HgS3SeZn3 (space group P3m1) was studied in HSE06@PBE, where its calculated minimum direct band gap equals 1.082 eV.
Measurements on C3H5NS2 (P-1) at ambient pressure find a volume of 11.34 Å³/atom (120 K, diffraction). C3H5NS2 (space group P-1) (at 4.5 GPa) was studied in rVV10, where its volume per atom equals 9.2 Å³/atom.
Ag2CdGeTe4 (space group I-42m) (-3% uniaxial strain along [100]) was studied in PET-OMAD-S (machine-learned potential), where its volume per atom equals 31.2 Å³/atom.
Within HSE06+D3, H4GeNBr3 (space group R3) (on the lattice of H4GeNCl3) (remark: doubtful: two programs disagree under rev-vdW-DF2) is found to have a calculated minimum direct band gap of 2.248 eV.
Within HSE06+D3, C4Cl3CoO4Si (space group R3) is found to have an electron effective mass of 8.82 m_e.
La5P6Sc (space group C2/m) was studied in PET-OMAD-S (machine-learned potential), where its volume per atom equals 25.5 Å³/atom.
BaZrTiO5 (space group C2/c) (on the lattice of BaZrGeO5) was studied in N12-SX, where its calculated minimum direct band gap equals 5.330 eV and its 50th-percentile optical transition energy equals 9.831 eV.
Within PET-MAD-S 1.6 (machine-learned potential), CuGeNS (space group R3m) is found to have an E_form of 0.64 eV/atom.